Simulation summary

r2SCAN+rVV10 predicts that Hg2GeSiAs4 (I-4) has an incompressibility of 67 GPa. HSE06 predicts that TaGeH (P-6m2, no. 187) has a calculated band-gap energy of 0.00 eV. HSE06 predicts that Nb2TiZnO8 (C2/c, no. 15) (temperature: 300, grain: 20) has a lattice part of the thermal conductivity parallel to c at room temperature (Boltzmann transport theory, HSE06 hybrid DFT) of 4.63 W/m-K. r2SCAN predicts that C14 Fe2Sc (P6_3/mmc, no. 194) has a modulus of elasticity in shear of 55 GPa and a modulus of elasticity in tension of 142 GPa. r2SCAN+rVV10 predicts that Ta2KSe4 (Pm, no. 6) has a mass density of 6.71 g/cm3, a signed distance to the hull of all other phases (positive above) of 89 meV atom⁻¹, a cohesive energy Ec of 5.10 eV per atom and a DOS(EF) of 0.29 per eV per atom. perturbation theory (r2SCAN) gives Sr5Sn2P6 (Pbam) an ion-clamped dielectric constant passed to AMSET of 8.6. r2SCAN+rVV10 predicts that GdGaCl (P-3m1) has a volume of 24.4 Å³ per atom. r2SCAN gives HfSb (P2_13, no. 198) an incompressibility of 117 GPa. r2SCAN gives Fe3Sr2O3Se2 (Pbam, no. 55) a largest local moment of 3.19 μB, a μ_0M_s of 0.00 T and an energy change from FM to the most stable non-FM ordering of -90 meV per magnetic atom. In the lab, it shows an ordered moment of 3.38 μB (for Fe, 20 K, neutron powder diffraction). r2SCAN predicts that RuScCa2O6(11-1) (P2_1/c, no. 14) has a γ_surf of 1.39 J m⁻². r2SCAN predicts that BeZn2O3 (Imm2, no. 44) has a mass density of 5.23 g/cm3, a signed distance to the hull of all other phases (positive above) of 63 meV atom⁻¹ and a cohesive energy Ec of 4.54 eV per atom. r2SCAN+rVV10 predicts that ZnAlAsSe (Pmn21) has a magnetic moment per atom of 0.00 μB per atom.